Task: estimate the DFT (PBEsol) result for FeB-type YNi (-0.8% (001) biaxial strain).
Answer: average DOS within approximately ±0.2 eV of the Fermi level 0.747 states/eV per atom, ΔE vs. the undeformed cell 0.942 meV/atom and half-trace of the in-plane stress tensor (compression negative) -0.867 GPa

Task: estimate the MACE-MPA-0 (machine-learned potential) result for hcp Au (P63/mmc) (+1.8% shear strain between [1-100] and [0001]).
Answer: ΔE vs. the undeformed cell 0.368 meV/atom and shear component of the stress tensor 0.363 GPa

Q: What does DFT (PBE) give for ordered Sn0.25Si0.75O2 (Imm2) (remark: doubtful: it includes the strain energy of another functional's geometry)?
A: The ΔEf is -2.2 eV atom⁻¹.

Task: estimate the DFT (PBE) result for ordered Sn0.5Ge0.5O2 (Cmmm) (+0.75% [010] uniaxial strain).
Answer: V/N 11 Å³ per atom

Q: What does DFT (PBE) give for Ti2Cr2AlN3 (P6_3mc) (-1.5% (0001) biaxial strain)?
A: The average DOS within approximately ±0.4 eV of the Fermi level is 0.493 states/eV per atom, the ΔE vs. the undeformed cell is 6.669 meV/atom and the half-trace of the in-plane stress tensor (compression negative) is -6.490 GPa.

Q: What does DFT-LDA give for MgO (P42/mnm)?
A: The theoretical density is 2.783 g cm⁻³, the average nearest-neighbor distance is 1.935 Å, the a-axis lattice constant is 5.444 Å, the lattice constant c is 3.245 Å and the average Mg-site bond length (4 nearest neighbors) is 1.956 Å.
Experiment gives MgO (periclase, cubic, Fm-3m) a density of 3.6 g/cm³.

Task: estimate the DFT (PBEsol) result for Sr2MnTeO6 (C2/m).
Answer: ΔEf -2.1 eV atom⁻¹

Task: estimate the rev-vdW-DF2 result for InB7N8 (Amm2) (at 2 gigapascals).
Answer: V/N 10 Å³ per atom

Q: What does PW91 give for PbSrHfTiO6 (Pmm2)?
A: The V/N is 14 Å³ per atom.

Task: estimate the MEAM (force field) result for 4H diamond (C) (P6_3/mmc).
Answer: V/N 6 Å³ per atom
As measured, C (Fd-3m) has a volume of 5.67 Å³/atom (303 K, diffraction).

Task: estimate the HSE06@PBE result for SnIn2ZrO6 (R32).
Answer: theoretical VBM–CBM gap 2.5 eV

Task: estimate the PBEsol+U result for BaSrHfZrO6 (Pmmm) (in the unit cell of BaSrHfTiO6).
Answer: theoretical minimum direct band gap 3.512 eV